Simulation summary

At the PBE0@PBE level, the cubic CsO4Cl (001) surface (8.1 Å film) shows a theoretical energy band gap of 8.1 eV.
At the DFT-PBEsol level, ZrCo2Si2 (I4/mmm, No. 139) shows an a-axis length of 3.702 Å and a c-axis length of 9.587 Å.
At the PBE0 level, ordered W0.5Mo0.5S1.5Se0.5 (P3m1, No. 156) shows a theoretical width of the largest electronic gap close to EF of 1.864 eV and a theoretical electronic gap between occupied and empty levels of 1.864 eV.
At the PBE+D3(BJ) level, a 2D form of Pt2HfSe6 (C2/m, No. 12) (2 layers) shows an average distance from each atom to its closest neighbor of 2.541 Å, a separation of the outermost nuclei along the surface normal of 9.187 Å and an average interlayer spacing of 5.598 Å.
According to PET-OMAD-S (machine-learned potential), YAl3Ga2N6 (Pmm2) has an atomic volume of 10 Å³/atom.
According to r2SCAN+D3(BJ), ordered Ta0.5Nb0.5WSe1.5S2.5 (Pm, No. 6) has an average distance from Se to its 3 nearest neighbors of 2.560 Å and an average distance from S to its 3 nearest neighbors of 2.437 Å.
According to DFT-PBEsol, a N substitutional on O in α-cristobalite GeO2 (1 in 16) has an a-axis length of 4.996 Å, a c-axis length of 7.165 Å, an average distance from the dopant site to its 2 nearest neighbors of 1.841 Å and a volumetric strain based on volume per atom of 0.187 %.
At the DFT-PBEsol level, ordered WSe0.5Te1.5 (C2/m, No. 12) shows a mh* (harmonic average over directions) of 1.347 m_0.
According to DFT (LDA), Al3GaTeSe3 (Cm) (remark: doubtful) has a conduction-band effective mass of 0.34 m_0.
At the DFT (LDA) level, a neutral N vacancy defect (site 5 of 6) in Ga5InN6 (Pm, No. 6) (24-atom cell, from the pure elements) (remark: doubtful: it includes the strain energy of another functional's geometry) shows a formation energy of 2.6 eV.
At the DFT-HSE06 level, a N substitutional on C (next to 3 C and 1 Si) in SiC3 (R3m, No. 160) (under -0.75% of biaxial strain in the (0001) plane ({111} on the underlying cubic axes), 1 in 21) (remark: doubtful) shows a theoretical width of the largest electronic gap close to EF of 1.184 eV.
According to revPBE, the MoTaCN (11-20) surface (P3m1, No. 156) (5.9 Å film) has a work function φ of 3.7 eV.
At the DFT-PBE level, the ZnCd2Te3 (100) surface (I-4m2, No. 119) (9.1 Å film) shows a surface energy per unit area of 0.2 J/m².
At the HSE06@PBE level, Ga3In2AlAs6 (P31m, No. 157) shows a theoretical direct band gap of 0.761 eV.
At the DFT-PBE level, the Cs2GeF6 (110) surface (Fm-3m, No. 225) (6.5 Å film) shows a theoretical energy band gap of 6.0 eV.
According to PET-OMAD-S+D3(BJ) (machine-learned potential), TaNbP2 (Cm) has a compression modulus of 205 GPa.
According to DFT-PBE, cryolite-type ScNa3Cl6 has an a-axis length of 6.785 Å, a unit-cell parameter b of 7.206 Å and a c-axis length of 12.13 Å.
According to DFT-PBE, a neutral Ge-on-P antisite in a sheet of MnP2GeSe6 (30-atom cell) has a work function φ of 5.1 eV.
According to DFT-PBE, Nb2BiTaLi4O12 (C2, No. 5) (remark: doubtful) has a mh* (harmonic average over directions) of 2.087 m_0.
According to WC, the cubic BN (110) surface (6.4 Å film) has an EA of 4.5 eV. When BN (cubic, F-43m) is measured, the electron affinity is -0.3 eV.
According to DFT-PBE, the Au4Cr (110) surface (I4/m, No. 87) (9.2 Å film) has a work function φ of 5.0 eV.
According to DFT (LDA), the hexagonal close-packed Al (11-20) surface (9.9 Å film) has a theoretical energy band gap of 0.0 eV. In the lab, bulk Al (Fm-3m) shows a band gap of 0 eV (a metal, no gap).
At the DFT-PBE level, the ScYN2 (010) surface (C2/m, No. 12) (8.3 Å film) (remark: doubtful: it includes the strain energy of another functional's geometry) shows a surface energy per unit area of 2.5 J/m².
At the DFT-PBE level, the ordered Ga0.4Al0.6P0.6As0.4 (11-20) surface (R3m, No. 160) (5.9 Å film) shows an average distance from each atom to its closest neighbor of 2.391 Å, a slab thickness d between the centres of the outermost atoms of 4.583 Å and a minimum nearest-neighbour distance of 2.333 Å.
At the DFT-PBEsol level, Ir3Mn3La2Ge4 (P2/m, No. 10) shows an a-axis length of 5.464 Å, a unit-cell parameter b of 7.674 Å, a c-axis length of 5.492 Å and a lattice angle β of the conventional cell of 118.8 degrees.
According to DFT-r2SCAN, ordered Ta0.5Nb0.5N (Imm2, No. 44) has an a-axis length of 2.945 Å, a unit-cell parameter b of 11.52 Å and a c-axis length of 5.101 Å.
According to PET-MAD-S 1.6 (machine-learned potential), a neutral Sb vacancy defect in geversite (PtSb2) (24-atom cell, Sb-rich) has a formation energy of 2.6 eV.
According to DFT-PBE, a Hf substitutional on Ti (site 2 of 2) in TaTi3Si8 (C222, No. 21) (1 in 6) has a D(E) averaged from about 0.4 eV below to about 0.4 eV above EF of 0.281 states/eV per atom.
According to DFT-PBE, Cd3PbSn2S6 (Pm) has an average distance from Pb to its 6 nearest neighbors of 2.948 Å and an average distance from Cd to its 6 nearest neighbors of 2.813 Å.
At the DFT (LDA) level, cubic BaTiO3 (Pm-3m) shows an atomic volume of 12 Å³/atom. Experiment gives it a volume of 13.61 Å³/atom (diffraction).
According to PET-MAD-S 1.6 (machine-learned potential), Ga3In2As3N2 (C2, No. 5) has a compression modulus of 87 GPa.
At the DFT-PBE level, the Co6Ir (100) surface (C2/m, No. 12) (4.1 Å film) shows a net magnetic moment μ of 1.5 μB per atom.